Calculated properties

KYbW2O8 in C2/c by DFT (r2SCAN) => volume 12.9 Å³/atom
monoclinic TaCl3 (tantalum(III) chloride) in C2/m, No. 12 by DFT-PBE => volume 27.4 Å³/atom [measured: TaCl3 (Fd-3m): volume = 41.17 Å³/atom (diffraction)]
chalcopyrite copper indium ditelluride by HSEsol => volume 29.4 Å³/atom [measured: volume = 29.33 Å³/atom (diffraction)]
titanium tin carbide MAX phase by vdW-DF3-opt2 => volume 14.8 Å³/atom
monoclinic double perovskite Sr2YbNbO6 by RPBE => volume 14.6 Å³/atom [measured: volume = 13.83 Å³/atom (295 K, diffraction)]
pyrochlore-type lanthanum zirconium oxide by B3LYP => volume 14.7 Å³/atom [measured: volume = 14.26 Å³/atom (diffraction)]
monazite lanthanum(III) phosphate by PBEsol, at 300 K with vibrations, on the crystal relaxed again in that => volume 12.8 Å³/atom [measured: volume = 12.74 Å³/atom (diffraction)]
Cr23C6 in Fm-3m by rev-vdW-DF2 => volume 10.0 Å³/atom [measured: volume = 10.41 Å³/atom (diffraction)]
Th3P4-type Nd3Te4 by revTPSS => volume 30.2 Å³/atom [measured: volume = 29.95 Å³/atom (diffraction)]
diaspore (aluminium oxide hydroxide) by rVV10 => volume 7.7 Å³/atom [measured: volume = 7.38 Å³/atom (diffraction)]
chalcopyrite zinc germanium diphosphide by optB86b-vdW => volume 20.1 Å³/atom [measured: volume = 20.05 Å³/atom (diffraction)]
KH3Se2O6 in Pbcn by RPBE => volume 17.5 Å³/atom
AlBr3 in P21/c by DFT-PBE (remark: it relaxed far from the starting structure) => volume 47.4 Å³/atom [measured: volume = 34.16 Å³/atom (293 K, diffraction)]
beta-gallium monosulfide in P63/mmc, No. 194 by B3LYP (remark: it relaxed far from the starting structure) => volume 32.7 Å³/atom [measured: volume = 21.57 Å³/atom (diffraction)]
B33 ZrPd by RPBE => volume 19.7 Å³/atom
zinc-blende beryllium monosulfide by hybrid DFT (HSE06) => volume 14.4 Å³/atom